- MnPt₂Pd₉ [P3̄m1]: SevenNet-l3i5 (machine-learned potential) shear modulus (Hill average) 59.29 GPa, Young's modulus (Hill average) 159.7 GPa, elastic constant C11 281.9 GPa, elastic constant C12 137.4 GPa, elastic constant C13 110.0 GPa, elastic constant C33 281.1 GPa
- InBiPF, sheet: DFT-PBE mean in-plane Young's modulus of the sheet 40.84 N/m
- TiO₂ [Fd3̄m], at 4.5 GPa: DFT-PBE volume 23.6 Å³ per atom; vs experiment: TiO2 (P42/mnm) at ambient pressure: volume = 10.40 Å³/atom (diffraction)
- Pb₆S₅Se [C2/m], at 1 GPa: TPSS volume 26.6 Å³ per atom
- Rb₃BiSbCl₉ [P3m1]: DFT-PBEsol electron effective mass 0.97 electron masses
- YSi2TaO8 [I-4m2], +1% uniaxial strain along [100]: DFT-PBE volume 11.4 Å³ per atom
- Cs₂LiPb₃I₉ [P3̄m1]: DFT-PBE formation energy -0.98 eV per atom
- NaTl-type LiZn [Fd-3m]: SevenNet-l3i5 (machine-learned potential) formation energy -0.22 eV per atom
- LaLuO₃ [R3̄c]: MACE-MPA-0 (machine-learned potential) volume 14.8 Å³ per atom
- cubic GaAs, +3% uniaxial strain along [110]: SevenNet-0 (machine-learned potential) (remark: without LO-TO splitting) highest zone-center phonon 216 cm⁻¹; vs experiment: unstrained GaAs (F-43m): highest zone-centre phonon = 268.2 cm⁻¹ (far-infrared ellipsometry)
- ordered GaTe₀.₅Se₀.₅ [R3m], -1% biaxial strain in the (0001) plane: PBE+D3(BJ) (remark: without LO-TO splitting) highest zone-center phonon 297 cm⁻¹
- HfZrS₃Se [P3m1], +2% uniaxial strain along [0001], other dimensions held: PBE+D3(BJ) mean distance to the nearest neighbour 2.569 Å, shortest distance from S to its first shell of neighbours 2.544 Å, longest distance from S to its first shell of neighbours 2.548 Å
- Ti₂CuAl₃ [Cm], +1.5% biaxial strain in the (010) plane, other dimensions held: DFT-r2SCAN density of states within about 0.2 eV of the Fermi level 0.702 states/eV per atom, energy relative to the unstrained cell 5.353 meV/atom, mean in-plane stress, positive in tension 3.785 GPa
- ordered In₀.₇₅Ga₀.₂₅Sb [R3m]: PET-OMAD-S (machine-learned potential) (remark: without LO-TO splitting) highest zone-center phonon 201 cm⁻¹
- LiInPI [R3m], at 1 GPa: DFT-PBEsol volume 23.6 Å³ per atom
- ordered GaP₀.₈As₀.₂ [R3m]: DFT-PBE lowest optical phonon at the zone centre (negative if imaginary) 52.87 cm⁻¹
- Sr₂HfSnO₆ [C2/m], at 1.5 GPa: MACE-MPA-0 (machine-learned potential) volume 13.6 Å³ per atom
- WN [P6₃/mmc], -4.5% biaxial strain in the (0001) plane: DFT-r2SCAN density of states within about 0.2 eV of the Fermi level 0.347 states/eV per atom, energy relative to the unstrained cell 122.6 meV/atom, mean in-plane stress, positive in tension -46.79 GPa
- SrFeCO2 [P4/mmm], +0.75% uniaxial strain along [001]: DFT-PBE mean transverse strain -0.151 %
- FeO [Fm3̄m], +1.12% shear strain between [110] and [001]: DFT-PBE density of states within about 0.2 eV of the Fermi level 0.661 states/eV per atom, mean Fermi velocity 3.091 10⁵ m/s, spin polarisation near the Fermi level -99.52 %, largest spin moment on one atom 3.462 μB, energy relative to the unstrained cell 0.132 meV/atom, shear stress 0.357 GPa; vs experiment: FeO (Fm-3m): ordered moment = 4.03 μB (for Fe, for the composition Fe₀.₉₉O, at 8 K, by neutron diffraction, on a powder)
- double perovskite Ba₂MgWO₆ [Fm3̄m], +1.6% biaxial strain in the (001) plane: DFT-PBEsol density 7.170 g/cm³, mean distance to the nearest neighbour 2.134 Å, shortest distance from W to its first shell of neighbours 1.927 Å, longest distance from W to its first shell of neighbours 1.944 Å, strain normal to the (001) plane -1.216 %
- InB₃N₃Sb [Pmm2]: PBE+D3(BJ) density 3.312 g/cm³, mean distance to the nearest neighbour 1.599 Å, lattice constant a 2.641 Å, lattice constant b 6.787 Å, lattice constant c 8.701 Å, mean distance from the In site to its first shell of neighbours 2.250 Å
- YCl3 [P63/m], at 3 GPa: DFT-PBEsol volume 21.6 Å³ per atom; vs experiment: YCl3 (C2/m) at ambient pressure: volume = 31.05 Å³/atom (diffraction)
- SnS₂ [Fd3̄m]: PET-OMat-S (machine-learned potential) (remark: without LO-TO splitting) highest zone-center phonon 306 cm⁻¹; vs experiment: SnS2 (P-3m1): highest zone-centre phonon = 339 cm⁻¹ (single crystal, room-temperature far-infrared reflectivity)